DFT results

| Compound | Symmetry | System | experiment | Theory | Result |
|---|---|---|---|---|---|
| chalcopyrite MgSiAs2 | - | (103) surface | - | DFT-r2SCAN | surface energy 0.86 J/m² |
| orthorhombic NiGe | #62 | (111) surface, NM calculation | - | DFT-r2SCAN | surface energy 1.43 J/m² |
| Ba2AlNbO6 | #225 | temperature: 600 | - | DFT-r2SCAN | lattice thermal conductivity in its best direction at 600 K by the Boltzmann equation in r2SCAN 4.29 W/(m K); mean lattice thermal conductivity with one isotope of each element at 600 K by the Boltzmann equation in r2SCAN 4.29 W/(m K); share of the heat-carrying phonons' scattering that is by four-phonon collisions at 600 K by the Boltzmann equation in r2SCAN 9.0 %; free path beyond which half of the heat is carried at 600 K by the Boltzmann equation in r2SCAN 17.6 nm; lattice thermal conductivity along a at 600 K by the Boltzmann equation in r2SCAN 4.29 W/(m K); lattice thermal conductivity along b at 600 K by the Boltzmann equation in r2SCAN 4.29 W/(m K) |
| TiPt2Zn | #225 | (331) surface | - | DFT-r2SCAN | surface energy 1.57 J/m² |
| ordered Hf0.75Zr0.25C | #221 | - | - | DFT-r2SCAN | shear modulus 189 GPa; Young's modulus 449 GPa |
| Cu3Au3Nb2Se8 | R3m | - | - | DFT-r2SCAN | formation energy -0.49 eV per atom |
| LuCuAsO | #129 | - | - | DFT-r2SCAN | width of the clear window above the lowest plasmon 0.32 eV; width of the hyperbolic range of photon energy 0.54 eV; chroma C* 11; lightness L* 46; redness a* 1; yellowness b* -11 |
| ordered CuTe0.25S0.75 | #121 | spin-orbit: if heavy | - | the bands' velocities (r2SCAN, with PBEsol's spin-orbit correction) | plasma energy in r2SCAN 3.50 eV |
| Sr3NiO4 | #62 | - | - | r2SCAN+rVV10 | density 5.42 g/cm³; energy above competing phases 111 meV/atom; cohesive energy 5.26 eV/atom |
| MnFe2CrO6 | P1 | - | - | r2SCAN+U | volume 10.0 Å³ per atom |
| Zr3TiNb4O12N4 | Cm | - | - | DFT-HSE06 | formation energy -2.61 eV per atom |
| LiZr2Rh2CuSn2 | #160 | temperature: 300, mass of: Cu, mass: 6.9 | - | Boltzmann equation in PET-MAD, on a structure that the potential relaxed and DFT didn't, with Cu's mass set to 6.9 | share of the lattice thermal conductivity that is tunnelling between modes at 300 K by the Boltzmann equation in a learned potential, with one element's mass changed 9.98 %; share of the heat-carrying phonons' scattering that is by four-phonon collisions at 300 K by the Boltzmann equation in a learned potential, with one element's mass changed 12.5 %; free path beyond which half of the heat is carried at 300 K by the Boltzmann equation in a learned potential, with one element's mass changed 15.5 nm; lattice thermal conductivity along a at 300 K by the Boltzmann equation in a learned potential, with one element's mass changed 2.66 W/(m K); lattice thermal conductivity along b at 300 K by the Boltzmann equation in a learned potential, with one element's mass changed 2.66 W/(m K); lattice thermal conductivity along c at 300 K by the Boltzmann equation in a learned potential, with one element's mass changed 2.57 W/(m K) |
| ordered Sr0.25Ca0.75O | #221 | - | - | DFT-r2SCAN | volume 14.7 Å³ per atom |
| Ni2MnS3 | #194 | - | - | r2SCAN with the gap of HSE06, with independent particles | film's extinction coefficient k at 193 nm 1.33; film's refractive index n at 193 nm 2.20 |
| Cu3ScSe3 | #148 | - | - | DFT-HSE06 | theoretical band gap 1.65 eV |
| ReOs2Al3Ge2 | #123 | - | - | DFT-r2SCAN | magnetic moment 0.00 μB per atom |
| BaBi7O | #164 | - | - | DFT-r2SCAN | bulk modulus 26 GPa |
| V4C3 | Cmmm | - | - | DFT-r2SCAN | volume 9.9 Å³ per atom |
| Ge9Te | Cmc21 | - | - | rev-vdW-DF2 | density 5.16 g/cm³; energy above competing phases 51 meV/atom |
| TiFeIrGa | F-43m | - | - | DFT-r2SCAN | density 11.43 g/cm³; energy above competing phases 46 meV/atom; cohesive energy 5.43 eV/atom |
| CoFeO2(OH)2 | C2/m | - | - | DFT-HSE06 | theoretical least direct gap 2.68 eV |
| HfSiO4 | #141 | temperature: 300, grain: 20 | thermal conductivity 13.3 W/(m K) (polycrystal, 97.6% dense, 303 K, laser flash and hot disk) | Boltzmann equation in PET-MAD, on a structure that the potential relaxed and DFT didn't | mean lattice thermal conductivity at 300 K by the Boltzmann equation in a learned potential 21.56 W/(m K); lattice thermal conductivity in its best direction at 300 K by the Boltzmann equation in a learned potential 27.02 W/(m K); lattice thermal conductivity in its worst direction at 300 K by the Boltzmann equation in a learned potential 18.84 W/(m K); ratio of the best direction's lattice thermal conductivity to the worst's at 300 K by the Boltzmann equation in a learned potential 1.43; mean lattice thermal conductivity with one isotope of each element at 300 K by the Boltzmann equation in a learned potential 21.73 W/(m K); mean width of the phonons, as a share of their frequency, at 300 K by the Boltzmann equation in a learned potential 0.90 % |
| Ca4(O2)F6 | #194 | - | - | r2SCAN+rVV10 | volume 13.4 Å³ per atom |
| CaC6 | #166 | (0001) surface | - | DFT-r2SCAN | work function 3.14 eV |